{"formula": "K₂Li₈TaNbO₁₀", "sg": "P1", "case": "+1.6% biaxial strain in (010), no Poisson relaxation", "xc": "SevenNet-0 (machine-learned potential)", "energy relative to the unstrained cell [meV/atom]": 3.080, "mean in-plane stress, positive in tension [GPa]": 2.602}
{"formula": "TaW₄", "sg": "Fmmm", "xc": "DFT (PBEsol)", "density of states within about 0.2 eV of the Fermi level [states/eV per atom]": 0.403}
{"formula": "Li₄SiGeO₆", "sg": "Cm", "case": "+2.4% [001] uniaxial strain", "xc": "vdW-DF2", "mean electron mass [electron masses]": 0.64}
{"formula": "KNaSbNbO₆", "sg": "Pmmm", "xc": "DFT (PBE)", "remark": "doubtful", "hole mass (harmonic mean over directions) [m_e]": 1.401}
{"formula": "Al₂CO", "sg": "R3m", "xc": "HSE06 hybrid DFT", "theoretical band gap [eV]": 0.27}
{"formula": "ZrWSi", "sg": "Ima2", "xc": "DFT-LDA", "volume [Å³ per atom]": 16.1}
{"formula": "cristobalite-type AlPO₄", "sg": "I4̄", "xc": "DFT (PBE)", "elastic constant C33 [GPa]": 62.60, "elastic constant C44 [GPa]": 17.66, "longitudinal speed of sound in a polycrystal [km/s]": 4.907, "transverse speed of sound in a polycrystal [km/s]": 3.292, "elastic Debye temperature [K]": 423.8, "experimental value": "AlPO4 (α-quartz type, P3121): longitudinal speed of sound 5.29 km/s (298 K, Hill average from single-crystal constants, ultrasonic pulse), transverse speed of sound 3.55 km/s (298 K, Hill average from single-crystal constants, ultrasonic pulse), Debye temperature 492.5 K (298 K, from elastic constants, ultrasonic pulse)"}
{"formula": "zincblende GaAs", "sg": "F4̄3m", "case": "(110) plane strained biaxially by +1.5%", "xc": "DFT-LDA", "volume [Å³ per atom]": 22.7, "experimental value": "unstrained GaAs (F-43m): volume 22.59 Å³/atom (diffraction)"}